Simulation summary

MoTa5 (P4/mmm) | r2SCAN meta-GGA | a: 3.262 Å | cell length c: 9.906 Å
ramsdellite O2Ti (Pnma) | r2SCAN meta-GGA | a: 9.439 Å | unit cell dimension b: 2.967 Å | cell length c: 4.879 Å | crystallographic density Dx: 3.882 g/cm3 | mean nearest-neighbor separation: 1.893 Å | mean interatomic distance between titanium and its 6 nearest neighbouring atoms: 1.970 Å [expt.: a = 9.459, b = 2.958, c = 4.902 Å (diffraction, on the paper's own axes), density 3.87 g/cm³ (O2Ti-R (ramsdellite))]
IrMgP (P-62m) | r2SCAN meta-GGA | a: 6.363 Å | cell length c: 3.741 Å
NbW5Mo2 (I4/mmm), Sc substituting for Nb, 1 in 4 | r2SCAN meta-GGA | a: 6.358 Å | cell length c: 6.358 Å | mean dopant-site bond length (CN = 8): 2.779 Å | lattice volume change on a per-atom basis: 0.101 %